Computed values

GeSi2 in P-3m1, no. 164; PET-OMat-S (machine-learned potential); volume per atom 21.4 Å³ per atom
IrCuGa4 in P4/mmm, no. 123; DFT (r2SCAN); volume per atom 16.5 Å³ per atom
Ge3Si3C2 in Pmm2, at 4.5 GPa; DFT (LDA); volume per atom 15.0 Å³ per atom
TaBiO5 in P4/n, no. 85; MACE-MPA-0 (machine-learned potential); volume per atom 15.4 Å³ per atom
ordered ScSi0.5Ge0.5S3 in R3, no. 146; HSE06+D3(BJ); volume per atom 20.4 Å³ per atom
AuCuCoSn in P3m1, no. 156, under 15 GPa; DFT (r2SCAN); volume per atom 15.3 Å³ per atom
InAg2Bi in Pmmn, no. 59; DFT (r2SCAN); volume per atom 23.8 Å³ per atom
SrAu2AgZn2 in P-3m1, no. 164; DFT (r2SCAN); volume per atom 20.7 Å³ per atom
Hf2Mo in C2/m, no. 12; DFT (PBEsol) (remark: doubtful: it relaxed to a cell whose proportions differ from the given one's by over 8%); volume per atom 19.1 Å³ per atom
ordered In0.5Ga0.5S0.5Te0.5 in P3m1, no. 156; PET-OMat-S+D3(BJ) (machine-learned potential); volume per atom 27.6 Å³ per atom
Cu3AsSe4 in I-42m, +0.8% uniaxial strain along [001]; OFR2; volume per atom 21.1 Å³ per atom
alpha-YC2, (001)-plane biaxial strain: -2%; rev-vdW-DF2; volume per atom 13.3 Å³ per atom [experiment: unstrained YC2 (I4/mmm): volume = 13.95 Å³/atom (diffraction)]
A15 Mo3Ir, under 7.5 GPa; hybrid DFT (HSE06); volume per atom 14.7 Å³ per atom
Zr4SnC2Se in P-6m2, no. 187; vdW-DF; volume per atom 18.1 Å³ per atom
Ba2SrSO6 in Fm-3m, no. 225, under 4.5 GPa; PET-MAD-S 1.6 (machine-learned potential); volume per atom 13.2 Å³ per atom
Be2ScWS3O3 in P1, no. 1; DFT (PBEsol); volume per atom 13.0 Å³ per atom
Pb4CGe3 in P3m1, no. 156; DFT (r2SCAN); volume per atom 27.6 Å³ per atom
AlSF in P4/nmm; r²SCAN+D3(BJ)-ATM+SOC; volume per atom 13.4 Å³ per atom
Mn2AlGe in I4mm, no. 107, +2% [110] uniaxial strain; DFT (LDA); volume per atom 12.9 Å³ per atom
Ga3VO7 in R3m, no. 160; DFT (PBEsol); volume per atom 11.9 Å³ per atom
EuCu2Sn2 in C2/m, no. 12; DFT (r2SCAN); volume per atom 21.5 Å³ per atom
NO2 in Im-3, no. 204; DFT (LDA); volume per atom 10.8 Å³ per atom [experiment: volume = 12.94 Å³/atom (100 K, diffraction)]
BaMg2Cu2 in I4/mmm; DFT (r2SCAN); volume per atom 23.6 Å³ per atom
ordered Sc0.25Ga0.25Al0.5N in P-42m, no. 111, -3% [001] uniaxial strain; DFT (r2SCAN); volume per atom 11.6 Å³ per atom
Ga5AlN6 in P3m1; GFN1-xTB (tight binding); volume per atom 12.8 Å³ per atom
Li2TlI3 in P-4m2, no. 115, under 3 GPa; DFT (r2SCAN); volume per atom 30.5 Å³ per atom
ZrPt3B in Pm-3m, no. 221; optB88-vdW; volume per atom 15.8 Å³ per atom
NaAg2AlCl6 in R3, no. 146; DFT (PBEsol); volume per atom 21.9 Å³ per atom
zinc-blende GaN in F-43m, -2.4% biaxial strain in the (001) plane; rMS-RPBEl; volume per atom 11.3 Å³ per atom [experiment: unstrained GaN (P63mc): volume = 11.52 Å³/atom (diffraction)]
NH4I in Imm2; PET-MAD-S 1.6 (machine-learned potential); volume per atom 16.5 Å³ per atom
Fr5CuO2Po in P4/mmm, no. 123; LDA+U; volume per atom 36.8 Å³ per atom
NaLiCuPS4 in I-4, no. 82, (001)-plane biaxial strain: +1.6%; CHGNet 0.3.0 (machine-learned potential); volume per atom 20.1 Å³ per atom